DFT (PBEsol) predicts that the Li2Mg(100) surface (Cmcm, no. 63) (slab thickness = 4.9 Å) has a DOS near EF (about ±0.4 eV) of 0.573 states/eV per atom.
WC predicts that the epsilon-NTi2(100) surface (slab thickness = 5.0 Å) has a DOS near EF (about ±0.2 eV) of 1.508 states/eV per atom.
DFT (r2SCAN) predicts that rock-salt BrLi has a volume of 20.7 Å³/atom. When it is measured, the volume is 20.81 Å³/atom (diffraction).
mBJ gives a neutral Zr vacancy defect (4-fold site) in GeO8Zr3 (I-42m, no. 121) (supercell of 24 atoms) a total spin moment ms of the cell of 4 Bohr magnetons and a maximum local spin moment of 0.765 Bohr magnetons.
PBE+D3(BJ) gives Hg at the In position (site 1 of 2) in AlAs5Ga2In2 (Cm, no. 8) (1 out of 6) (remark: doubtful: it includes the strain energy of another functional's geometry) a ΔE_sub of 1.17 eV.
PBE+D3(BJ) predicts that a sheet of HfVSe4 (P2/m) (2 layers) has a DOS near EF (about ±0.2 eV) of 0.437 states/eV per atom, a spin polarisation of the electronic states near the Fermi level of 75.56 % and a maximum local spin moment of 1.192 Bohr magnetons.
DFT (PBEsol) predicts that the GaMgY(10-10) surface (P-62m, no. 189) (slab thickness = 6.2 Å) (remark: doubtful: it includes the strain energy of another functional's geometry) has a surface energy of 1.46 J/m².
DFT-LDA gives the (010) surface of AlGa5As6 (Cm) (12.2 Å film) an ionisation energy of 5.06 eV.
DFT-LDA predicts that HfMoN2 (P-6m2) has a volume of 10.3 Å³/atom.
DFT (PBEsol) gives Cl at the S position in ordered CdS0.5Se0.5 (P-4m2, no. 115) (+3% (001) epitaxial strain, dopant fraction 1/8) (remark: doubtful) a ΔE_sub of 0.22 eV.
DFT (PBEsol) predicts that a neutral Ge vacancy (6-fold site) in gamma-Ge3N4 (Fd-3m) (28-atom cell) has an average outward breathing displacement of the defect's nearest neighbours of 0.133 Å and a maximum host-atom displacement of 0.173 Å.
DFT (PBE) gives the ordered Ta0.5Nb0.5N(100) surface (Amm2, no. 38) (slab thickness = 10.3 Å) a ⟨dNN⟩ of 2.167 Å, a film thickness t from the outermost nuclear positions of 8.703 Å and a shortest interatomic distance of 2.043 Å.